First-principles data

Q: What does PET-MAD-S 1.6 (machine-learned potential) give for MgCd2S3 (space group P-3m1) (+4.5% biaxial strain in the (0001) plane, other dimensions held)?
A: The elastic strain energy is 41.15 meV/atom and the average of the two in-plane principal stresses (tension taken as positive) is 6.873 GPa.

Measurements on ZnTe (F-43m) find a volume of 28.08 Å³/atom (diffraction).
Task: estimate the DFT-LDA result for rock-salt ZnTe (space group Fm-3m).
Answer: volume per atom 22 Å3/atom

Task: estimate the r2SCAN meta-GGA result for BaHfAu2Ga2 (space group P-6m2).
Answer: electronic density of states near the Fermi level (within about 0.2 eV) 0.449 states/eV per atom, direction-averaged ωp 3.251 eV, Drude ħω_p (ab-plane component) 3.739 eV, c-axis Drude plasma frequency 1.938 eV, orientation-averaged ρλ product 24.81 10⁻¹⁶ Ω m² and (ρλ)_ab 22.21 10⁻¹⁶ Ω m²

Task: estimate the DD-r²SCANH result for Na2ThAs2 (space group P-3m1) (on the lattice of Na2ThP2).
Answer: computed electronic band gap 2.1 eV

Q: What does r²SCAN+D3(BJ) give for Te2Se (space group P63mc) (at 3 GPa) (remark: without LO-TO splitting)?
A: The top zone-centre optical mode is 211 1/cm.

Task: estimate the r2SCAN meta-GGA result for AuRh (space group P-6m2) (on the lattice of IrRh) (remark: doubtful).
Answer: mean Fermi velocity ⟨vF⟩ 3.631 10⁵ m/s

Task: estimate the LDA (VWN) result for MgAgAl4 (space group C2/m) (+0.8% biaxial strain in the (001) plane).
Answer: computed electronic band gap 0.0 eV

Task: estimate the OFR2 result for Lu2Pd2Ge (space group Immm).
Answer: volume per atom 19 Å3/atom

Q: What does HISS give for ordered Ba0.5Sr0.5SeO3 (space group R-3)?
A: The frequency of the lowest Γ-point optical mode (negative values denote imaginary frequencies) is 78.69 1/cm.

Task: estimate the rev-vdW-DF2 result for Ta7Mo (space group Cmmm) (-2.4% biaxial strain in the (010) plane, other dimensions held).
Answer: electronic density of states near the Fermi level (within about 0.2 eV) 1.118 states/eV per atom

Task: estimate the HSE06 hybrid DFT result for AlB3N4 (space group P-43m) (at 16 GPa).
Answer: computed electronic band gap 5.1 eV

Task: estimate the PET-OMAD-S (machine-learned potential) result for Ge3Pb6C (space group R3m) (remark: without LO-TO splitting).
Answer: top zone-centre optical mode 426 1/cm